First-principles data

Within DFT (PBEsol), Rb2NaAgTi2O6 (C2) (remark: doubtful: the cell and its end members may not have kept one structure) is found to have an enthalpy of mixing ΔH_mix from the C2/c end members RbNaTiO3 and RbAgTiO3 of 1.654 meV per atom.
TiCoNi2Al2 (Amm2) was studied in EAM (force field) (remark: without LO-TO splitting), where its ω_max(Γ) equals 312 cm^-1.
alpha-bismuth selenide (ε_biaxial = -1%, strain plane (0001)) was studied in PBE+D3(BJ), where its a-axis lattice constant equals 4.104 angstrom and its unit-cell parameter c equals 28.62 angstrom. Experiment gives unstrained Bi2Se3 (rhombohedral, R-3m) a = 4.14, c = 28.701 Å (300 K, hexagonal setting, powder XRD).
A two-dimensional crystal of herzenbergite (tin monosulfide) (1-layer slab) was studied in r2SCAN meta-GGA (remark: doubtful), where its calculated band-gap energy equals 1.83 eV. Measurements on SnS (Pnma) find an optical gap of 1.41 eV (film, 4 layers, 1.8 nm, optical absorbance).